Computed values

DFT (r2SCAN) run on tetragonal Fe7Ga (I4/mmm, #139) finished: net magnetization = 2.23 μ_B/atom
DFT (r2SCAN) run on (102) tetragonal SrPd2Ga2 surface (P4/nmm, #129) finished: surface energy γ = 1.00 J/m2
DFT (r2SCAN) run on (100) orthorhombic Cd2SnAs4 surface (Pnma, #62) finished: surface energy γ = 0.45 J/m2
r2SCAN+rVV10, against HSE06's band edges run on tetragonal Cu2CdGeTe4 (I-42m, #121), O_i finished: acceptor charge transition level referenced to the VBM = 0.29 eV, deepest defect energy level (above the VBM or below the CBM, whichever is closer) = 0.29 eV
DFT (r2SCAN) run on LaNiCuSn2 (P4/nmm) finished: net magnetization = 0.00 μ_B/atom
DFT (r2SCAN) run on VBe7Sn8Sb16 (P1) finished: maximum local magnetic moment = 2.36 μ_B, saturation magnetic polarisation Js = 0.00 T, lowest energy among non-FM spin configurations, referenced to FM = -2 meV per magnetic atom
DFT (r2SCAN) run on BaAuO2 (C2/m), neutral O vacancy finished: change in total cell magnetization due to one vacancy = 0.00 μ_B
HSE06 with spin-orbit coupling where it matters, at 300 K run on weberite-type Ho3TaO7 (remark: without spin-orbit coupling) finished: electron density-of-states effective mass (HSE06) = 1.56 m_e
DFT (r2SCAN) run on Ti4Cu2O (Fd-3m) finished: calculated energy gap = 0.00 eV
DFT (r2SCAN) run on (010) monoclinic Eu2SiS4 surface (P2_1/m, #11) finished: surface energy γ = 0.40 J/m2
DFT (r2SCAN) run on cubic Ti2Ni (Fd-3m, #227) (remark: the magnetic order is undecided) finished: net magnetization = 0.09 μ_B/atom
DFT-PBEsol run on monoclinic Be8Si8BSb15 (C2, #5) finished: average volume per atom = 23.0 Å3/atom
DFT (r2SCAN) run on orthorhombic LaAgAl2 (Cmcm, #63) finished: shear elastic modulus = 37 GPa, E-modulus = 96 GPa
r2SCAN+rVV10 run on epsilon-Ag2V4O11, neutral Va_O (remark: unsure) finished: change in total cell magnetization due to one vacancy = 0.00 μ_B
DFT (r2SCAN) run on tetragonal GdPd2Si2 (I4/mmm, #139) finished: shear elastic modulus = 60 GPa, E-modulus = 158 GPa
DFT (r2SCAN) run on (100) tetragonal SrPdGe3 surface (I4mm, #107) finished: meta-GGA (r2SCAN) adsorption energy for *H = -0.094 eV, adsorption energy of CO calculated with the r²SCAN functional = -0.77 eV, E_ads(H) − E_ads(CO) (r²SCAN) = 0.68 eV
DFT (r2SCAN) run on tetragonal LaMg6Ga2 (P4/mmm, #123) finished: net magnetization = 0.00 μ_B/atom
DFT (r2SCAN) run on tetragonal Fe5B2P (I4/mcm, #140) finished: formation enthalpy = -0.30 eV per atom
hybrid DFT (HSE06) run on α-SrAl2O4 finished: calculated smallest valence-to-conduction band separation at the same k-point = 6.09 eV; vs lab value: optical gap = 6.5 eV (onset of fundamental absorption in VUV spectra)
DFT (r2SCAN) run on tetragonal Zr2Au3 (P4/nmm, #129) finished: B0 = 151 GPa
DFT (r2SCAN) run on (110) cubic Ni3Ga surface (Pm-3m, #221) finished: surface energy γ = 2.16 J/m2
r2SCANh run on tetragonal Mg7CdZn8Si16As32 (I-4, #82) finished: calculated energy gap = 1.93 eV
hybrid DFT (HSE06) run on trigonal ordered Ge0.25Si0.75O2 (P3_221, #154) finished: calculated smallest valence-to-conduction band separation at the same k-point = 7.03 eV
DFT (r2SCAN) run on Ba3Ta2O7 (I4/mmm) finished: shear elastic modulus = 71 GPa, E-modulus = 183 GPa
DFT (r2SCAN) run on Ba2TbSbO6 (Fm-3m) finished: volumetric mass density = 7.15 g cm⁻³, energy relative to competing phases = -106 meV/atom
a search for surface states (r2SCAN+rVV10) run on Ag2HgGeTe2Se2 (C2) (remark: may differ on a face or cut of like energy; a narrow gap among heavy atoms, without spin-orbit coupling) finished: calculated in-gap extent of unoccupied surface states below the bulk CBM = 0.00 eV, calculated extent of occupied surface states into the band gap = 0.00 eV, calculated total in-gap energy width of surface states = 0.00 eV
r2SCAN+rVV10 run on (02-21) CuPt-type PdAg surface finished: surface energy γ = 1.71 J/m2
r2SCAN+rVV10 run on tetragonal VNi6Al (P4/mmm, #123) finished: volumetric mass density = 8.30 g cm⁻³, energy relative to competing phases = -10 meV/atom, cohesive energy (E_coh) = 5.10 eV per atom, DOS at the Fermi level = 0.15 per eV per atom
DFT (r2SCAN) run on (20-1) monoclinic Ti3GeO8 surface (P2/m, #10) finished: surface energy γ = 0.83 J/m2
r2SCAN, quasi-harmonic to first order run on tetragonal TiNbC2 (I4_1/amd, #141) finished: average linear CTE at 300 K (r2SCAN) = 6.0 ppm/°C, r²SCAN mean coefficient of linear thermal expansion (CLTE) between 300 and 1000 K = 7.3 ppm/°C, average Grüneisen parameter at 300 K (r2SCAN) = 1.80, thermal pressure coefficient αK_T at 300 K calculated with r²SCAN = 5.05 MPa/K
DFT (r2SCAN) run on Mg2Si (Pnma), (100) surface finished: surface energy γ = 0.74 J/m2
DFT (r2SCAN) run on trigonal Sc5Ru6Sn (P-3m1, #164) finished: formation enthalpy = -0.55 eV per atom